Calculated properties

With HSE03, we obtain for Ba2ZrTiO6 in P4/mmm (at 16 GPa) a theoretical lowest direct band-gap energy E_dir of 3.818 eV.

With PBEsol, we obtain for ScCu3In2O6 in No. 12 (+0.8% equibiaxial strain in (001)) (remark: doubtful) a hole effective mass mh* harmonically averaged over directions of 2.656 m_0.

With PBEsol, we obtain for GeSiO4 in No. 65 ([001] axis strained uniaxially by -2%) a volume of 8.6 Å³/atom.

With PBEsol, we obtain for Ba2FeNbO6 in No. 38 (AFM stacking of FM (100) layers) a near-Fermi-level density of states (DOS, window half-width ≈ 0.4 eV) of 0.197 states/eV per atom and a maximum atom-resolved spin moment of 3.568 Bohr magnetons.

With PBE, we obtain for In3Ga3Al2As8 in No. 156 a lattice constant a of 4.168 Å, a length of lattice vector c of 27.52 Å, a volumetric mass density of 4.842 g/cm³, a mean NN distance of 2.533 Å, a shortest Ga–neighbor distance in the first coordination shell of 2.503 Å and a longest Ga bond length in the first coordination shell of 2.541 Å.

Calculations on TaN in No. 186 with PET-OMat-S (machine-learned potential) yield a volume of 13.2 Å³/atom. In experiments on TaN (P6/mmm), the volume is 11.31 Å³/atom (diffraction).

Calculations on In2GaAsSb2 in No. 156 ([1-100] axis strained uniaxially by +2%) with r2SCAN yield a lowest Γ-point phonon frequency excluding acoustic modes (imaginary reported as negative) of 35.93 1/cm.

With GFN1-xTB (tight binding), we obtain for In6P5Sb in No. 8 ([100] axis strained uniaxially by +1%) a total energy per atom referenced to zero strain of 0.390 meV/atom and a uniaxial stress (tension positive) of 0.456 GPa.

Calculations on α-GeTe in No. 160 (-1.5% equibiaxial strain in (0001)) with PBE (remark: doubtful: the gap is so narrow that the bands may be inverted) yield a hole effective mass mh* harmonically averaged over directions of 0.118 m_0. In the lab, GeTe (R3m) shows a hole mass of 0.3 m_e (2e+20 carriers per cm³, density-of-states).

Calculations on PtNi3Ge4 in No. 123 (under 10 GPa pressure) with PBE yield a near-Fermi-level density of states (DOS, window half-width ≈ 0.2 eV) of 0.462 states/eV per atom.

With PBE, we obtain for Li2Cu4BiAsO8 in P4mm a volume of 12.6 Å³/atom.

With PBE, we obtain for hcp Ir in P63/mmc (-2% biaxial strain in the (0001) plane) (remark: without LO-TO splitting) a highest phonon wavenumber at q = 0 (without LO–TO splitting) of 188 1/cm.

Calculations on a sheet of Sb2Te3 (+1.6% uniaxial strain along a shortest lattice vector, other dimensions held) with PBEsol yield a total energy per atom referenced to zero strain of 1.282 meV/atom and an in-plane uniaxial stress (+ tensile, − compressive) of 0.978 N/m.

Calculations on hcp Cu in No. 194 with r2SCAN yield a near-Fermi-level density of states (DOS, window half-width ≈ 0.2 eV) of 0.307 states/eV per atom.

Calculations on LiNbO3-type MgSnO3 with PBEsol (remark: without LO-TO splitting) yield a highest phonon wavenumber at q = 0 (without LO–TO splitting) of 667 1/cm.

With vdW-DF-C09, we obtain for Hf2Zr2C3N in No. 166 (remark: doubtful: it includes the strain energy of another functional's geometry) a formation energy from the elements of -1.39 eV/atom.